Computed values

crystal; symmetry; case; measured; method; volume [Å^3/atom]
Bi5 Pt2; C2/c; -; -; r2SCAN+rVV10; 27.0
As1 Ga16 In8 N23; Pm; -; -; hybrid DFT (HSE06); 12.9
Al3 Si2; P4_132; -; -; DFT (r2SCAN); 15.0
Hf3GeSi2O12; I41/a; -; -; DFT (r2SCAN); 9.9
Hf5C3N2; R-3m; -; -; DFT (r2SCAN); 12.2
KLaMg4Zn12N12; P312; -; -; r2SCANh; 11.7
Ba1 O8 Te1 V2; P2_1/c; -; volume = 15.06 Å³/atom (293 K, diffraction); DFT (r2SCAN); 15.1
beryllium aluminate (BeAl2O4); R-3; -; BeAl2O4 (Pnma): volume = 8.14 Å³/atom (diffraction); DFT (r2SCAN); 10.3
Ca1 Cu1 Ga6; P4/mmm; -; -; r2SCAN+rVV10; 18.0
YCuSb; P-6m2; -; -; DFT (r2SCAN); 21.9
Au1 Cu1 In1 Ti1; F-43m; spin polarisation off; -; hybrid DFT (HSE06); 16.6
ordered GaSb0.2As0.8; I-4; -; -; DFT (r2SCAN); 23.9
Ni4 O27 V9; P-1; -; -; r2SCAN+U; 11.0
Sr7Pb2V2N6; C2/m; -; -; r2SCAN+rVV10; 21.9
Na1 Ni1 O6 Si2; C2/c; -; -; DFT (r2SCAN); 10.5
VO(PO4); P42/mbc; -; VO(PO4) (Pnma): volume = 11.87 Å³/atom (diffraction); DFT (r2SCAN); 12.8